{"formula": "Ge", "sg": "C2/m", "xc": "Tersoff (force field)", "remark": "without LO-TO splitting", "top optical phonon [cm⁻¹]": 339, "observed": "Ge (diamond type, Fd-3m): highest zone-centre phonon 301 cm⁻¹ (Raman scattering)"}
{"formula": "La2Mo2C3", "sg": "C2/m", "case": "+3% biaxial strain in the (100) plane", "xc": "LAK", "remark": "doubtful: the average over energy may be far from the value at the Fermi level itself, and can even change the other way", "density of states within about 0.2 eV of the Fermi level [states/eV per atom]": 0.403}
{"formula": "Nb4Ta3Mo2", "sg": "P-3m1", "xc": "r²SCAN", "volume [Å³ per atom]": 17.4}
{"formula": "Zr2Ru3IrSi2Ge", "sg": "Amm2", "xc": "vdW-DF2", "density of states within about 0.2 eV of the Fermi level [states/eV per atom]": 0.531}
{"formula": "WInO4", "sg": "P-3m1", "xc": "DD-r2SCANH", "calculated smallest direct gap [eV]": 6.569}
{"formula": "NaSnH", "sg": "P21/m", "xc": "PBEsol", "shear modulus (Hill average) [GPa]": 12.44, "Young's modulus (Hill average) [GPa]": 31.04, "Poisson's ratio (Hill average)": 0.248, "longitudinal speed of sound in a polycrystal [km/s]": 3.131, "transverse speed of sound in a polycrystal [km/s]": 1.813, "elastic Debye temperature [K]": 217.6}
{"formula": "NaRuFeP2", "sg": "F222", "case": "F222 site ordering", "xc": "r²SCAN", "density of states within about 0.4 eV of the Fermi level [states/eV per atom]": 0.495, "energy relative to the I-4m2 order [meV/atom]": -12.44}
{"formula": "AgInS2", "sg": "R-3m", "xc": "PBEsol", "volume [Å³ per atom]": 19.2, "observed": "volume 19.76 Å³/atom (diffraction)"}
{"formula": "Ag3Cd", "sg": "Pm-3m", "xc": "WC", "calculated band gap [eV]": 0.00}
{"formula": "C16H24Cl2N2O4", "sg": "P-1", "case": "under biaxial strain of +1% in the (001) plane", "xc": "HSE06+D3", "lattice constant a [Å]": 5.255, "lattice constant b [Å]": 8.818, "lattice constant c [Å]": 10.20, "density [g/cm³]": 1.494, "mean distance to the nearest neighbour [Å]": 1.150, "shortest distance from O to its first shell of neighbours [Å]": 1.241, "observed": "C16H24Cl2N2O4 (P-1): a = 5.124, b = 8.706, c = 10.451 Å (on the paper's own axes)"}
{"formula": "TiNiGe", "sg": "P-6m2", "xc": "HSE06", "remark": "without LO-TO splitting", "top optical phonon [cm⁻¹]": 298}
{"formula": "SrSe4", "sg": "C2/c", "xc": "HSE06", "calculated band gap [eV]": 1.06}
{"formula": "CrPSiO", "sg": "Pmc21", "xc": "vdW-DF2", "remark": "not the ground state", "density of states within about 0.2 eV of the Fermi level [states/eV per atom]": 0.578, "spin polarisation near the Fermi level [%]": -31.40, "largest spin moment on one atom [μB]": 3.521}
{"formula": "Ta4Pd", "sg": "Fmmm", "xc": "vdW-DF2", "density of states within about 0.2 eV of the Fermi level [states/eV per atom]": 1.064}
{"formula": "YLuCu2In4", "sg": "Amm2", "xc": "r²SCAN", "volume [Å³ per atom]": 21.0}
{"formula": "Ca2PI", "sg": "P3m1", "xc": "PBE0", "calculated band gap [eV]": 3.82}
{"formula": "Ti2ZrSe5Te", "sg": "P3m1", "case": "-3% biaxial strain in the (0001) plane", "xc": "r2SCAN+rVV10", "volume [Å³ per atom]": 23.2}
{"formula": "W4Nb5", "sg": "P-3m1", "xc": "AM05", "calculated band gap [eV]": 0.00}
{"formula": "CdO", "sg": "Fm-3m", "xc": "r2SCAN+D3(BJ)", "remark": "doubtful: two programs disagree under rev-vdW-DF2", "Poisson's ratio (Hill average)": 0.340}
{"formula": "C6H5BrN2", "sg": "P-1", "xc": "LDA", "remark": "doubtful", "mean electron mass [electron masses]": 4.46}
{"formula": "RhPdAs", "sg": "P4/nmm", "case": "-0.8% strain applied along the [100] axis", "xc": "r²SCAN", "calculated band gap [eV]": 0.00}
{"formula": "IrPt5", "sg": "C2/m", "case": "under 4 GPa pressure", "xc": "r²SCAN", "density of states within about 0.2 eV of the Fermi level [states/eV per atom]": 1.460}
{"formula": "WCr4", "sg": "I4/m", "xc": "r²SCAN", "density of states within about 0.2 eV of the Fermi level [states/eV per atom]": 0.618}
{"formula": "Cs2ScAgH6", "sg": "Fm-3m", "xc": "PET-MAD-S 1.6 (machine-learned potential)", "remark": "without LO-TO splitting", "top optical phonon [cm⁻¹]": 1160}
{"formula": "Fe5PtNi2", "sg": "I4/mmm", "xc": "AM05", "density of states within about 0.2 eV of the Fermi level [states/eV per atom]": 0.935, "spin polarisation near the Fermi level [%]": -57.90, "largest spin moment on one atom [μB]": 2.589}
{"formula": "C3H9ClSi", "sg": "P21/m", "case": "[001], [010] shear strain component = +1.8%", "xc": "r2SCAN+D3(BJ)", "remark": "doubtful", "hole mass (harmonic mean over directions) [m_e]": 2.057}
{"formula": "Lu6In2N", "sg": "Fm-3m", "xc": "r²SCAN", "energy of formation [eV per atom]": -0.73}
{"formula": "Mg3PtAg2", "sg": "P4/mmm", "xc": "r²SCAN", "density [g/cm³]": 7.828, "mean distance to the nearest neighbour [Å]": 2.790, "lattice constant a [Å]": 3.216, "lattice constant c [Å]": 9.920, "mean distance from the Pt site to its 8 nearest neighbours [Å]": 2.723}
{"formula": "C12H12S4", "sg": "P21/c", "xc": "r2SCAN+D3(BJ)", "lattice constant a [Å]": 6.279, "lattice constant b [Å]": 14.01, "lattice constant c [Å]": 12.79, "density [g/cm³]": 1.684, "mean distance to the nearest neighbour [Å]": 1.238, "β of the conventional cell [°]": 94.30}
{"formula": "Zr4CN3", "sg": "Cmmm", "xc": "MS0", "energy of formation [eV per atom]": -1.63}
{"formula": "Co2Pt5Ni3", "sg": "C2/m", "xc": "r²SCAN", "density of states within about 0.2 eV of the Fermi level [states/eV per atom]": 0.856, "spin polarisation near the Fermi level [%]": -62.17, "largest spin moment on one atom [μB]": 2.164}
{"formula": "ordered Ga0.25Al0.75Sb0.25P0.25As0.5", "sg": "Amm2", "xc": "HSE06", "volume [Å³ per atom]": 23.8}